With r2SCAN, we obtain for Mg4CuAg3 (space group P4/mmm, No. 123) a volume per atom of 17.3 Å³ per atom.
With r2SCAN+rVV10, we obtain for In2GaBi (space group P21/m) a N(EF) of 0.46 per eV per atom.
With r2SCAN, we obtain for Ca2MnIr2 (space group Immm) a ⟨V_Bader⟩(Ca) of 13.7 Å³, a ⟨V_Bader⟩(Mn) of 17.2 Å³ and a ⟨V_Bader⟩(Ir) of 29.4 Å³.
Calculations on OF2 (space group Pnma, No. 62) with r2SCAN+rVV10 yield a mean atoms-in-molecules (AIM) charge on O of 0.27 e and a mean atoms-in-molecules (AIM) charge on F of -0.13 e.
With r2SCAN, we obtain for Gd2Ni2In (space group Cmmm, No. 65) a bulk modulus K of 81 GPa.
With r2SCAN+rVV10, we obtain for Cs2Hg3S4 (space group Ibam, No. 72) a Pugh ratio (K/G) of 2.20, a longitudinal sound velocity of 2.66 km s⁻¹, a vt of 1.42 km s⁻¹, an average sound velocity of 1.58 km s⁻¹, a Debye temperature of 153 K and a minimal lattice thermal conductivity (k_min) of 0.32 W/m·K.
With r2SCAN, we obtain for EuAmO4 (space group R-3m, No. 166) a Eu spin moment magnitude (with SOC) of 5.95 Bohr magnetons, an Am spin moment magnitude (with SOC) of 3.97 Bohr magnetons, an O spin moment magnitude (with SOC) of 0.20 Bohr magnetons and a net spin magnetic moment including spin–orbit interaction of 9.83 μB per formula unit.
With r2SCAN, we obtain for Mg2NiSi (space group P63/mmc) a computed band-gap energy of 0.00 eV.
With r2SCAN+U, we obtain for BaLa3Cr3TiO12 (space group Pmmm, No. 47) a first-neighbor distance r(Cr–O) of 1.94 Å, a first-neighbor distance r(Ti–O) of 1.95 Å, a first-neighbor distance r(La–O) of 2.63 Å and a first-neighbor distance r(Ba–O) of 2.77 Å.
Calculations on C2H6S2 (space group P21/c, No. 14) with r2SCAN+rVV10 yield an electron effective mass for density of states calculations of 2.3 mₑ, a conduction-band effective DOS at 300 K of 8.5e+19 per cm³, a ΔE to next CB of 0.08 eV, a hole effective mass of 4.6 mₑ, an effective hole mass for density of states calculations of 12 mₑ and a valence-band effective DOS at 300 K of 9.9e+20 per cm³.
Calculations on Sr6RhRu2O12 (space group C2/m, No. 12) with r2SCAN yield a bulk modulus K of 141 GPa.
Experiment gives CoP3 (Im-3) a hole mass of 0.135 m_e (polycrystal, 97.5% dense, 295 K, Seebeck and Hall data). With HSE06 + SOC, we obtain for skutterudite CoP3 an electron effective mass for density of states calculations of 0.73 mₑ, a conduction-band effective DOS at 300 K of 1.6e+19 per cm³, a hole effective mass of 0.17 mₑ, an effective hole mass for density of states calculations of 0.17 mₑ and a valence-band effective DOS at 300 K of 1.7e+18 per cm³.